Simulation summary

compound	space group	method	atomic volume [Å^3/atom]	measured
triclinic Ca2CrN3	No. 2	PET-OMat-S (machine-learned potential)	13.8	volume = 13.78 Å³/atom (173 K, diffraction)
orthorhombic K2SiP2	No. 72	revTPSS	27.5	-